Simulation summary

Calculations on Cd2SeTe (space group No. 156) (-3% uniaxial strain along [1-100], other dimensions held) with PBEsol (remark: doubtful: the gap is so narrow that the bands may be crossed or inverted) yield a theoretical band gap of 0.11 eV. With PBE, we obtain for GeSi3O8 (space group P3) a theoretical band gap of 4.51 eV. Calculations on Pd2Cd (space group No. 194) with PBEsol yield a theoretical band gap of 0.00 eV. With r2SCAN, we obtain for a sheet of Bi2Te3 a theoretical band gap of 1.25 eV. With PBE, we obtain for a two-dimensional crystal of AgGaSeTe (on the lattice of InGaSeTe) a theoretical band gap of 0.00 eV. With r2SCAN, we obtain for CdZnTe2 (space group No. 160) (-4.5% biaxial strain in the (0001) plane) a theoretical band gap of 1.21 eV. With r2SCAN, we obtain for orthorhombic WB (at 20 GPa) a theoretical band gap of 0.00 eV. Measurements on WB (β, orthorhombic Bf CrB-type, Cmcm) at ambient pressure find a band gap of 0 eV (metallic, no gap). With PBE0, we obtain for InAlPAs (space group No. 25) (+1.5% shear strain between [100] and [001]) a theoretical band gap of 2.50 eV. Calculations on CuGaW2O8 (space group P2) (-2.4% uniaxial strain along [001]) with PBEsol yield a theoretical band gap of 0.66 eV. Calculations on NbWTi2O8 (space group No. 8) (+1% biaxial strain in the (001) plane) with LDA+U yield a theoretical band gap of 0.00 eV. With r2SCAN+D3(BJ)-ATM, we obtain for HfTiO4 (space group No. 14) a theoretical band gap of 2.56 eV. In experiments on HfTiO4 (orthorhombic, Pbcn), the optical gap is 3.42 eV (film, annealed, indirect allowed transition, XPS Hf:Ti 0.38:0.62, optical absorption). With HSEsol, we obtain for a two-dimensional crystal of ZrSSe a theoretical band gap of 1.28 eV. With PBEsol, we obtain for Ni3Cu3Al2 (space group No. 166) (on the lattice of Ni3Cu3Sn2) a theoretical band gap of 0.00 eV. Calculations on Li5BiO (space group No. 216) with PBE0@PBE yield a theoretical band gap of 1.32 eV. Calculations on MgZn3O4 (space group No. 8) (+0.5% uniaxial strain along [001]) with HSE06@PBE yield a theoretical band gap of 3.12 eV. Measurements on MgZn3O4 (alloy, P63mc) find a band gap of 3.83 eV (film, optical absorption). With LAK, we obtain for WGeSi (space group No. 107) (+1.5% biaxial strain in the (001) plane) a theoretical band gap of 0.00 eV.